Computed values

| compound | symmetry | case | method | remark | result | expt. |
|---|---|---|---|---|---|---|
| tetragonal BaRuRhP₂ | I4̄m2 | - | PBEsol | - | minimum optical phonon frequency ω_min at the Γ point (imaginary modes negative) 79.86 cm⁻¹ | - |
| ilmenite-type ZnTiO₃ | - | (101̄1) slab, film thickness 12.5 Å | HISS | - | IP 8.4 eV | - |
| trigonal MgLaPd₂Ge₂ | P3̄m1 | (101̄0) slab, film thickness 7.5 Å | r2SCAN | - | N(E) within ~0.2 eV of EF 0.521 states/eV per atom | - |
| hexagonal W₂Cr₂CN₃ | P6̄m2 | boron-on-carbon substitution, on 1 of 4 sublattice sites | optB86b-vdW | - | N(E) within ~0.4 eV of EF 0.548 states/eV per atom | - |
| tetragonal WCo₂Al | P4/mmm | - | PBEsol | - | N(E) within ~0.4 eV of EF 0.570 states/eV per atom | - |
| rhombohedral In₅Ga₂As₂Sb₅ | R3m | neutral antimony-on-indium antisite defect (site 3 of 5), 42-atom supercell | PBEsol | doubtful: it relaxed to a cell whose proportions differ from the given one's by over 8% | N(E) within ~0.4 eV of EF 0.120 states/eV per atom | - |
| CaMg2S3 | P-3m1 | neutral Cu interstitial, 24-atom cell | DD-r2SCANH | - | calculated energy of the lowest unoccupied state relative to the highest occupied state 0.000 eV | - |
| beta-Ga₂Se₃ | Cc | molybdenum-on-gallium substitution (site 1 of 2), on 1 of 12 sublattice sites | HSE06 | - | substitutional energy 2.4 eV | - |
| rhombohedral PdRuF₆ | R3̄ | chromium-on-ruthenium substitution, on 1 of 4 sublattice sites | r2SCAN | - | lattice parameter a 5.023 Å; unit-cell parameter c 14.14 Å; mean distance between the dopant and its 6 nearest neighbours 1.881 Å; relative change in mean atomic volume -0.625 % | - |
| monoclinic ZrAsS | C2/m | - | r2SCAN+SOC | - | N(E) within ~0.4 eV of EF 0.172 states/eV per atom | - |
| tetragonal RuCo₂Cu | I4̄m2 | - | PBEsol | doubtful | E_form 0.3 eV/atom | - |
| tetragonal Ti₈CN₃ | P4̄m2 | neutral nitrogen vacancy defect (site 2 of 2), relative to the pure elements, supercell of 24 atoms | mBEEF | doubtful: it includes the strain energy of another functional's geometry | ΔEf 4.8 eV | - |
| BaZnO2 | Pnma | (100) surface, 9.0 Å film | HSE06 | - | average distance from each atom to its closest neighbor 2.051 Å; film thickness t from the outermost nuclear positions 7.703 Å; separation of the closest pair of atoms 1.813 Å | - |
| orthorhombic SrNi₂Zn₃ | Cmcm | - | r2SCAN | - | cell volume per atom 17 Å^3/atom | - |
| hexagonal Ti₁₁SbAl₄C₈ | P6̄m2 | middle one of the dopant pairs | r2SCAN+SOC | doubtful: it includes the strain energy of another functional's geometry | pair interaction energy E_int (negative values indicate attraction) 0.234 eV | - |
| monoclinic PtTe₂ | C2/m | atomically thin sheet, 2-layer stack | rVV10 | - | calculated electronic band gap 0.0 eV | PtTe2 (layered 1T, P-3m1): band gap 0.5 eV (monolayer, scanning tunneling spectroscopy) |
| Hg2ZnSTe2 | I-4m2 | (100) surface, 4.3 Å film | PBEsol | - | IP 5.1 eV | - |
| monoclinic Al₅NAs₄ | Cm | neutral aluminum vacancy defect (site 1 of 5), relative to the pure elements, supercell of 30 atoms | r2SCAN | - | ΔEf 4.1 eV | - |
| cubic MgScRhPd | F4̄3m | (110) slab, film thickness 8.9 Å | vdW-DF3-opt1 | - | work function φ 4.2 eV | - |
| tetragonal CaCuO₂ | P4/mmm | phosphorus-on-oxygen substitution, on 1 of 16 sublattice sites | PBEsol | - | substitutional energy 5.5 eV | - |
| tetragonal UFe₂P₂ | I4/mmm | ruthenium-on-iron substitution, on 1 of 10 sublattice sites | LDA | - | N(E) within ~0.4 eV of EF 1.529 states/eV per atom; spin polarisation of the electronic states near the Fermi level 1.20 %; net spin magnetisation per cell 0.186 μB; max. atomic spin moment ms 0.093 μB | - |
| KPdH | Cmcm | neutral Pd vacancy, 36-atom cell, from the pure elements | r2SCAN | - | ΔEf 0.4 eV | - |
| 9R-BaRuO₃ | - | yttrium-on-barium substitution (site 2 of 2), on 1 of 6 sublattice sites | r2SCAN | - | substitutional energy -0.5 eV | - |
| trigonal V₃Mo₅N₈ | P3̄m1 | neutral molybdenum vacancy defect (site 3 of 3), 32-atom supercell | PBEsol+DMFT | - | max. long-lived d moment (PM state) 0.290 μB; largest instantaneous d-electron local moment 1.739 μB | - |